Computed values

Formula; Space group; System; measured; Functional; Result
triclinic Al₃Fe₄; P1; -; -; r2SCAN; bulk modulus 134 GPa
orthorhombic SnTl₂O₃; Pnma; -; -; r2SCAN; "mass per unit volume 7.27 g/cm³; energy above the convex hull of competing phases 73 meV per atom; atomization energy per atom 3.88 eV atom⁻¹"
trigonal Zn₂SrN₂; P3̄m1; -; band gap = 1.6 eV (powder); HSE06; "computed minimum direct energy gap 1.65 eV; computed band gap including spin-orbit coupling 1.65 eV; mass per unit volume 6.09 g/cm³; energy above the convex hull of competing phases 14 meV per atom"
tetragonal VBa₂Si₂O₈(100) surface; P4bm; -; -; r2SCAN; "H₂O adsorption energy at a metal or metalloid cation site -1.08 eV; NH₃ adsorption energy at a metal or metalloid cation site -0.78 eV; E_ads(H₂O) − E_ads(NH₃) on a metal or metalloid ion -0.29 eV"
cubic Cu₃Sm₃Sb₄; I4̄3d; Agᵢ defect; -; the study of a defect (r2SCAN, against HSE06's band edges); "mid-gap defect formation energy in the most favourable chemical-potential limit 2.00 eV; interstitial formation energy at mid-gap (elemental reference) 2.00 eV"
orthorhombic TaAgK₂S₄; Fddd; -; -; a fit to the RPA's screening (on r2SCAN's bands); range-separation parameter of the model dielectric function 1.23 Å⁻¹
orthorhombic Pt₃Si₂; Cmcm; Neᵢ defect; -; r2SCAN; "relaxation volume Ω_rel of an interstitial neon atom 18.7 Å³; change in the cell's net magnetic moment due to a single neon interstitial 0.00 μ_B"
tetragonal WSiO₅; P4/n; -; -; r2SCAN; enthalpy of formation -2.59 eV atom⁻¹
monoclinic WGeAs; C2/m; -; -; r2SCAN; "shear modulus 113 GPa; elastic modulus 276 GPa"
tetragonal Be₄CdTe₅; I4̄m2; Na_{Cd} defect; -; the study of a defect (r2SCAN+rVV10, against HSE06's band edges); mid-gap defect formation energy in the most favourable chemical-potential limit -0.06 eV
triclinic MoCd₇Ag₁₆Si₈O₃₂; P1; -; -; HSE06; computed minimum direct energy gap 0.97 eV
triclinic MnNa₄O₄; P1̄; -; -; r2SCAN+U; enthalpy of formation -1.73 eV atom⁻¹